DFT results

Crystal & Space group & System & Theory & Remark & Result & experiment \\
\hline
Ta2TiC3 & P4/nmm & - & GGA-PBEsol & - & mean atomic volume 10.6 Å3/atom & - \\
trigonal CrTiAs$_{2}$ & P-3m1, #164 & - & r²SCAN+rVV10 & - & N(E) within ~0.4 eV of E$_{F}$ 0.536 states/eV per atom; highest spin moment of any atom 2.990 μB & - \\
monoclinic MgPb$_{2}$I$_{6}$ & C2/m, #12 & - & LDA & - & formation enthalpy -1.09 eV atom⁻¹ & - \\
monoclinic Pd$_{5}$Ge & C2/m, #12 & - & HSE06 & - & mean atomic volume 14.9 Å3/atom & - \\
monoclinic Ti$_{4}$PAsBiSb & P2/m, #10 & -3% biaxial strain in the (001) plane & GGA-PBEsol & without LO-TO splitting & maximum zone-center phonon frequency (no LO-TO splitting) 462 1/cm & - \\
γ-FeSi$_{2}$ & - & +1% biaxial strain in the (111) plane & LDA & - & mean atomic volume 12.5 Å3/atom & unstrained FeSi2 (P4/mmm): volume = 12.47 Å³/atom (diffraction) \\
AgAuZnSiSe4 & I-4 & - & PET-MAD-S 1.6+D3(BJ) (machine-learned potential) & - & mean atomic volume 23.4 Å3/atom & - \\
rhombohedral In$_{2}$Al$_{2}$P$_{3}$Sb & R3m, #160 & -1% biaxial strain in the (11-20) plane & evGW@r²SCAN & - & calculated band-gap energy 1.49 eV & - \\
hexagonal Ba$_{2}$Rh & P6$_{3}$mc, #186 & - & r²SCAN+SOC & - & formation enthalpy -0.18 eV atom⁻¹ & - \\
orthorhombic Cu$_{2}$GeSSe$_{2}$ & Cmc2$_{1}$, #36 & -1.2% biaxial strain in the (010) plane & HSE06 & - & calculated band-gap energy 1.23 eV & - \\
cubic Sr$_{4}$Cd & Pm-3m, #221 & - & GGA-PBEsol & without LO-TO splitting & maximum zone-center phonon frequency (no LO-TO splitting) 149 1/cm & - \\
tetragonal ScZr$_{4}$Cu & P4/mmm, #123 & - & HSE03 & - & calculated band-gap energy 0.00 eV & - \\